When orthorhombic AgSbTeS [Pnma, #62] is calculated with HSE, the theoretical band gap is 1.62 eV.

When rhombohedral BiIn2BaSb [R-3m, #166] is calculated with r2SCAN+rVV10 (remark: without spin-orbit coupling), the theoretical band gap is 0.00 eV.

We ran r2SCAN+U+rVV10 on NiSbO(PO4) [P212121] and found that its theoretical band gap is 3.18 eV.

When monoclinic IrBiBaLiO6 [Cm, #8] is calculated with HSE, the theoretical band gap is 1.50 eV.

We ran HSE on monoclinic AuCuAgNaS2 [P2/c, #13] and found that its theoretical band gap is 1.31 eV.

We ran r2SCAN+U on orthorhombic copper metagermanate [Pnma, #62] and found that its theoretical band gap is 2.27 eV. When CuGeO3 (Pmma) is measured, the optical gap is 3.5 eV (roughly, at an unstated temperature, from the absorption edge).

When monoclinic Ru3O4 [P2/m, #10] is calculated with r²SCAN, the theoretical band gap is 0.00 eV.

We ran DD-r2SCANH with spin-orbit coupling on monoclinic tellurium(VI) oxide [C2, #5] and found that its theoretical band gap is 1.75 eV. In the lab, TeO3 (VF3-type rhombohedral (phase I, beta-TeO3), R-3c) shows a band gap of 3.25 eV (powder).

When hexagonal silicon(IV) oxide [P6_222, #180] is calculated with HSE, the theoretical band gap is 7.49 eV. Experiment gives SiO2 (amorphous, fused silica) a band gap of 9.0 eV (298 K).

When rhombohedral Ga2Mg6O9 [R-3m, #166] (ISPIN = 1) is calculated with r²SCAN, the theoretical band gap is 1.88 eV.

We ran r²SCAN on monoclinic Ru3Ba2O8 [C2/m, #12] and found that its theoretical band gap is 0.53 eV.

We ran optB86b-vdW on orthorhombic BiNaO2 [Fdd2, #43] and found that its theoretical band gap is 1.55 eV.

When tetragonal VFeLi2O4 [I-4m2, #119] is calculated with r2SCAN+U, the theoretical band gap is 0.85 eV.

When tetragonal ZnCu2As2 [P4_2/nmc, #137] is calculated with r2SCAN+rVV10, the theoretical band gap is 0.00 eV.

When monoclinic OsSbSe [P2_1/c, #14] is calculated with G0W0 with spin-orbit coupling, the theoretical band gap is 1.37 eV.

We ran r2SCAN+rVV10 on triclinic ReSn4Na15O18F2 [P-1, #2] and found that its theoretical band gap is 2.85 eV.